At the r2SCAN meta-GGA level, the (100) facet of Z phase (CrTaN) (4.5 Å thick film) (remark: doubtful) shows a magnetic moment of 0.46 Bohr magnetons per atom.
At the PET-OMAD-S (machine-learned potential) level, SnPb4SSe4 in C2/m shows a formation energy from the elements of -0.51 eV per atom.
According to DFT-LDA, the (100) facet of NbTiO4 in Pmma (5.8 Å thick film) (remark: doubtful: it includes the strain energy of another functional's geometry) has a surface energy of 0.41 J m-2.
At the r2SCAN meta-GGA level, zirconium incorporated on the hafnium sublattice in Ru3HfC in Pm-3m (1 in every 8 substituted) shows a ΔE_sub of 0.12 eV.
At the DFT (PBEsol) level, AlIn5As3Sb3 in Amm2 shows a DOS near E_F (about ±0.4 eV) of 0.359 states/eV per atom.
At the r2SCAN meta-GGA level, the (11-20) facet of Sn4MgTe5 in R-3m (4.4 Å thick film) shows a nearest-neighbor distance averaged over all atoms of 2.909 Å, a vertical distance between the film's topmost and bottommost nuclei of 2.443 Å and a shortest nearest-neighbor distance of 2.876 Å.
According to r2SCAN meta-GGA, the (100) facet of SnLaO in P4/nmm (4.0 Å thick film) (remark: doubtful) has a DOS near E_F (about ±0.2 eV) of 0.211 states/eV per atom.
When undoped CdTiO3 (Pnma) is measured, the band gap is 2.8 eV (powder, diffuse reflectance). At the r2SCAN+rVV10 level, zinc incorporated on the cadmium sublattice (site 1 of 2) in cadmium titanium oxide (CdTiO3) in Pmc2_1 (1 in every 8 substituted) shows a calculated max. energy gap near E_F of 2.712 eV and a calculated E_gap (HOMO-LUMO) of 2.712 eV.
According to DFT-LDA, a neutral nitrogen interstitial in Al3NiPtRh in P4mm (calculated in a cell of 24 atoms) has a DOS near E_F (about ±0.4 eV) of 0.354 states/eV per atom.
At the DFT (PBEsol) level, fluorine incorporated on the oxygen sublattice (next to 1 Ta) in VTa2O6 in C2/m (1 in every 24 substituted) shows a total spin magnetic moment of the cell of 13 μB and a maximum local spin moment of 2.209 μB.
According to r2SCAN meta-GGA, CuPd2Sr2Ge3 in Pm has an average volume per atom of 20.9 Å^3/atom.
At the HSE06 hybrid DFT level, a slab cut parallel to the (110) plane of Au2ScMg (film thickness ~9 Å) shows a calculated bandgap of 0.00 eV.
According to PET-OMat-S (machine-learned potential), AgAuPt7Pd2 in Cm has a shear modulus (VRH average) of 44.43 GPa, an aggregate Young's modulus Y (VRH) of 124.0 GPa, a maximum zone-centre phonon frequency ω_max of the modelled cell of 182.6 cm^-1, a mixing energy relative to Pd2Au8Ag and Pd2Pt8Ag in the C2/m structure of 21.07 meV atom⁻¹, a Poisson's ratio ν_H in the Hill approximation of 0.396 and a longitudinal wave velocity of the polycrystalline aggregate of 3.796 km s⁻¹.
At the PET-OMat-S (machine-learned potential) level, iron incorporated on the zinc sublattice (next to 3 Se and 1 Te) in Zn3Se2Te in C222 (1 in every 12 substituted) shows a ΔE_sub of 1.50 eV.
At the DFT (PBEsol) level, manganese incorporated on the magnesium sublattice in FeMg2O4 in I4_1/amd (1 in every 8 substituted) shows a DOS near E_F (about ±0.4 eV) of 0.305 states/eV per atom, a spin polarization near the Fermi level of 98.89 %, a total spin magnetic moment of the cell of 21 μB and a maximum local spin moment of 3.469 μB.
At the r2SCAN+D4 level, S substituting for N (6-fold site) in Sr2BN2F in Pnma (1 in 16) shows a total spin magnetic moment of the cell of 1 μB and a maximum local spin moment of 0.092 μB.
According to HSE06 hybrid DFT, magnesium incorporated on the sodium sublattice in HfAg3NaS4 in P-43m (1 in every 4 substituted) has a calculated max. energy gap near E_F of 2.197 eV and a calculated E_gap (HOMO-LUMO) of 0.000 eV.
According to MACE-MPA-0 (machine-learned potential), BiSc5 in Cmmm has a wavenumber of the lowest-lying optical phonon at the Brillouin zone centre (negative if imaginary) of 89.55 cm^-1.
According to r2SCAN meta-GGA, PbSnIn2Ta8C4 in Imm2 has an average distance d_avg from Pb to the 12 nearest atoms of 3.114 Å.
According to DFT (PBEsol), a neutral gold vacancy (site 2 of 4) in In6Au7Sb2 in P-3m1 (calculated in a cell of 45 atoms) has a DOS near E_F (about ±0.4 eV) of 0.381 states/eV per atom.
According to DFT (PBEsol), Ga5PtU in P4/mmm (remark: not the ground state) has a DOS near E_F (about ±0.4 eV) of 0.972 states/eV per atom.
According to HSE06 hybrid DFT, a neutral indium-on-gallium antisite (site 3 of 4) in Ga4InNAs4 in Cm (pure-element reservoirs, 30-atom supercell) (remark: doubtful: it includes the strain energy of another functional's geometry) has an E_f of 0.56 eV.
At the r2SCAN meta-GGA level, the (11-20) surface of InAlO3 in R3c (5.1 Å film) shows a calculated bandgap of 2.18 eV.
According to r2SCAN meta-GGA, As substituting for Te (next to 1 Ag and 3 Mn) in NaAgMnTe2 in P3m1 (1 in 12) (remark: not the ground state) has a unit-cell edge length a of 4.522 Å, a lattice constant c of 7.686 Å, an average nearest-neighbor distance at the 4-coordinate dopant site of 2.615 Å and a ΔV/V (per-atom volumes) of -2.037 %.